Benchmark for Ca(VO)2(PO4)2·4H2O (P1)

### Volume
| source | value | notes |
|---|---|---|
| measured | 9.40 Å³/atom | diffraction |
| measured | 9.39 Å³/atom | diffraction |
| r2SCAN+U | 9.37 Å³/atom | calculated |